First-principles data

Formula, Space group, Case, Theory, Volume per atom [Å³/atom], observed
hafnium zirconium titanium telluride (HfZrTi2Te8), #10, -, optB88-vdW, 30.0, -
Pd3IrPt2Ge3, Pm, +3% biaxial strain in the (010) plane, DFT-r2SCAN, 15.5, -
Pb2SnHfO6, R3m, -4.5% uniaxial strain along [11-20], PET-MAD-S 1.6 (machine-learned potential), 13.8, -
alpha-cristobalite silicon(IV) oxide, -, under 3 GPa pressure, non-SCC DFTB (tight binding), 11.3, SiO2 (P41212) at ambient pressure: volume 14.35 Å³/atom (diffraction)
Hf2N2O, #9, -, DFT-PBE, 12.7, -
cadmium mercury zinc selenide (CdHgZnSe3), #44, -, DFT (LDA), 25.7, -
europium indium arsenide (EuIn2As2), #194, uniaxially strained by -1% along [1-100], MACE-MPA-0 (machine-learned potential), 28.5, "unstrained EuIn2As2 (P63/mmc): volume 27.42 Å³/atom (90 K, diffraction)"
CoNiIn2, P4/mmm, -, DFT (LDA), 14.3, -